Calculated properties

formula & symmetry & case & method & remark & result & experiment \\
\hline
Ta₅VN₃ & No. 8 & - & SCAN & - & electronic density of states near the Fermi level (within about 0.2 eV) 0.387 states/eV per atom & - \\
SnCuO2 & - & sheet, +2.4% uniaxial strain in its plane, at right angles to a shortest lattice vector & PBE+D3(BJ) & doubtful & electronic density of states near the Fermi level (within about 0.2 eV) 0.240 states/eV per atom; energy relative to the unstrained structure 3.683 meV per atom & - \\
Mn2FeNi & P4/mmm & -1.5% uniaxial strain along [110] & PBE & - & electronic density of states near the Fermi level (within about 0.2 eV) 0.946 states/eV per atom; spin polarization near EF 33.89 %; maximum site-projected spin moment 3.506 Bohr magnetons; energy relative to the unstrained structure 2.039 meV per atom; uniaxial normal stress (compression negative) -3.540 GPa & - \\
Pt₃SSe₅ & No. 156 & ε_biax = +3% in the (0001) plane, all other strains zero & r2SCAN+rVV10 & - & electronic density of states near the Fermi level (within about 0.2 eV) 0.185 states/eV per atom & - \\
1T-PtSe₂ & - & shear strain of +2.25% between the [11̄00] and [0001] directions & PBE+D3(BJ) & - & electronic density of states near the Fermi level (within about 0.2 eV) 0.247 states/eV per atom; energy relative to the unstrained structure 1.428 meV per atom; shear stress 0.998 GPa & - \\
beta-tin-type InSb & - & (001) in-plane biaxial strain of +0.5% & r2SCAN+rVV10 & - & electronic density of states near the Fermi level (within about 0.2 eV) 0.389 states/eV per atom; average Fermi velocity 12.57 10⁵ m/s & - \\
TiMoSe₄ & No. 164 & - & LDA (VWN) & - & electronic density of states near the Fermi level (within about 0.2 eV) 0.395 states/eV per atom & - \\
WCrO₆ & No. 123 & - & PBE & - & electronic density of states near the Fermi level (within about 0.2 eV) 0.413 states/eV per atom & - \\
PbZnSSe & No. 123 & - & rSCAN & - & electronic density of states near the Fermi level (within about 0.2 eV) 0.172 states/eV per atom; average Fermi velocity 7.743 10⁵ m/s & - \\
RuPtNi₆ & No. 25 & - & LDA & - & electronic density of states near the Fermi level (within about 0.2 eV) 1.893 states/eV per atom; spin polarization near EF -8.79 %; maximum site-projected spin moment 0.569 Bohr magnetons & - \\
ZrVSiGe & No. 6 & - & PBEsol & - & electronic density of states near the Fermi level (within about 0.2 eV) 0.695 states/eV per atom & - \\
L10 FePt & - & ε_biax = +1% in the (001) plane, all other strains zero & PBE & - & electronic density of states near the Fermi level (within about 0.2 eV) 0.699 states/eV per atom; average Fermi velocity 4.855 10⁵ m/s; spin polarization near EF -44.43 %; maximum site-projected spin moment 2.961 Bohr magnetons; energy relative to the unstrained structure 3.797 meV per atom; mean in-plane stress σ∥ (positive = tensile) 4.123 GPa & FePt (P4/mmm): ordered moment = 2.8 μB (for Fe, by neutron diffraction, on a bulk sample) \\
γ-TiAl & - & - & PBE & - & electronic density of states near the Fermi level (within about 0.2 eV) 0.906 states/eV per atom; average Fermi velocity 3.698 10⁵ m/s & - \\
AgPd & P3m1 & -1.2% biaxial strain in the (11-20) plane & PBE & - & electronic density of states near the Fermi level (within about 0.2 eV) 0.737 states/eV per atom; average Fermi velocity 4.203 10⁵ m/s; energy relative to the unstrained structure 2.715 meV per atom; mean in-plane stress σ∥ (positive = tensile) -2.163 GPa & - \\
Ag2In & P63/mmc & - & PBEsol & - & electronic density of states near the Fermi level (within about 0.2 eV) 0.222 states/eV per atom & - \\
TaSiC2 & P3m1 & - & PBEsol & - & electronic density of states near the Fermi level (within about 0.2 eV) 0.484 states/eV per atom; average Fermi velocity 3.347 10⁵ m/s & - \\